Simulation summary

tetragonal AsHf4Ni [P4/mcc]
functional: DFT (PBE)
cell parameter a: 6.477 Å
cell parameter along the c axis: 5.347 Å

tetragonal CaInP2Rb [P-4m2], -1.2% (001) biaxial strain
functional: DFT (PBEsol)
cell parameter a: 4.565 Å
cell parameter along the c axis: 7.844 Å
D_calc: 3.071 g/cc
⟨dNN⟩: 2.842 Å
minimum first-shell distance around P: 2.715 Å
maximum distance from P to its first-shell neighbors: 2.715 Å

tetragonal Cu2MgO3 [P4mm]
functional: rev-vdW-DF2
cell parameter a: 3.864 Å
cell parameter along the c axis: 10.00 Å
D_calc: 4.436 g/cc
⟨dNN⟩: 1.953 Å
minimum first-shell distance around Mg: 1.961 Å
maximum distance from Mg to its first-shell neighbors: 1.994 Å

monoclinic Mn5O12Sb [C2/m]
functional: PBE+D3(BJ)
cell parameter a: 5.099 Å
b: 8.831 Å
cell parameter along the c axis: 9.228 Å
D_calc: 4.785 g/cc
⟨dNN⟩: 1.943 Å
conventional-cell β: 100.6 deg

hexagonal Fe3GeNb2 [P63/mmc]
functional: DFT (PBE)
cell parameter a: 4.871 Å
cell parameter along the c axis: 8.010 Å

rhombohedral Al2B2GaN5 [R3m], [0001] axis strained uniaxially by -3.6%
functional: DFT (PBE)
cell parameter a: 2.960 Å
cell parameter along the c axis: 34.77 Å
D_calc: 4.066 g/cc
⟨dNN⟩: 1.693 Å
minimum first-shell distance around B: 1.495 Å
maximum distance from B to its first-shell neighbors: 1.499 Å

rhombohedral Mo3Nb3W [R3m], +1% (0001) biaxial strain
functional: r2SCAN meta-GGA
cell parameter a: 3.108 Å
cell parameter along the c axis: 43.51 Å
D_calc: 10.27 g/cc
⟨dNN⟩: 2.707 Å
minimum first-shell distance around Nb: 2.717 Å
maximum distance from Nb to its first-shell neighbors: 3.108 Å

orthorhombic Al4CoLa [Pmma]
functional: DFT (PBEsol)
cell parameter a: 7.627 Å
b: 4.027 Å
cell parameter along the c axis: 6.924 Å
D_calc: 4.775 g/cc
⟨dNN⟩: 2.535 Å
minimum first-shell distance around Co: 2.293 Å
observed: a = 7.701, b = 4.082, c = 7.023 Å (diffraction, on the paper's own axes), density 4.61 g/cm³ (orthorhombic)

Ti2Se3S, sheet
functional: DFT (PBE)
cell parameter a: 3.456 Å
b: 5.978 Å
⟨dNN⟩: 2.501 Å
out-of-plane distance between the outermost atoms: 3.284 Å
minimum first-shell distance around Ti: 2.423 Å
maximum distance from Ti to its first-shell neighbors: 2.627 Å

cubic F6K2Si [Fm-3m], +1% (111) biaxial strain
functional: DFT-LDA
cell parameter a: 7.817 Å
D_calc: 3.064 g/cc
⟨dNN⟩: 1.932 Å
minimum first-shell distance around K: 2.760 Å
maximum distance from K to its first-shell neighbors: 2.792 Å
ε⊥ (normal to the (111) plane): -0.853 %
observed: unstrained F6K2Si (K2PtCl6 type, Fm-3m): a = 8.17 Å; unstrained F6K2Si (hieratite, Fm-3m): density 2.665 g/cm³ (synthetic)

monoclinic GeSi7Sn4 [Cm], [010] axis strained uniaxially by -2%
functional: r2SCAN meta-GGA
cell parameter a: 18.18 Å
b: 4.026 Å
cell parameter along the c axis: 8.306 Å
D_calc: 4.183 g/cc
⟨dNN⟩: 2.456 Å
minimum first-shell distance around Si: 2.368 Å

Ga3AsSb2 [P3m1], +2% biaxial strain in the (0001) plane
functional: r2SCAN meta-GGA
cell parameter a: 4.319 Å
cell parameter along the c axis: 10.28 Å
D_calc: 5.277 g/cc
⟨dNN⟩: 2.577 Å
minimum first-shell distance around As: 2.461 Å
maximum distance from As to its first-shell neighbors: 2.595 Å

ScInAl2N4 [I-4], -1.2% uniaxial strain along [001]
functional: DFT (PBEsol)
cell parameter a: 4.706 Å
cell parameter along the c axis: 8.963 Å
D_calc: 4.513 g/cc
⟨dNN⟩: 1.956 Å
minimum first-shell distance around N: 1.900 Å
maximum distance from N to its first-shell neighbors: 2.159 Å

monoclinic Co6Nb3NiW3 [Cm]
functional: DFT (PBEsol)
cell parameter a: 8.214 Å
b: 4.757 Å
cell parameter along the c axis: 8.952 Å
D_calc: 12.39 g/cc
⟨dNN⟩: 2.473 Å
conventional-cell β: 107.8 deg

trigonal ordered Ga0.5Al0.5N [P3m1], +1.2% (0001) biaxial strain
functional: DFT (PBE)
cell parameter a: 3.204 Å
cell parameter along the c axis: 15.44 Å
D_calc: 4.524 g/cc
⟨dNN⟩: 1.932 Å
minimum first-shell distance around Ga: 1.966 Å
maximum distance from Ga to its first-shell neighbors: 1.985 Å

trigonal Ge2InSbTe5 [P3m1]
functional: r²SCAN+rVV10
cell parameter a: 4.239 Å
cell parameter along the c axis: 34.13 Å
D_calc: 6.378 g/cc
⟨dNN⟩: 2.912 Å
minimum first-shell distance around Sb: 2.971 Å
maximum distance from Sb to its first-shell neighbors: 3.217 Å
observed: Ge2InSbTe5 (trigonal, P-3m1): density 6.4356 g/cm³ (X-ray density from lattice parameters)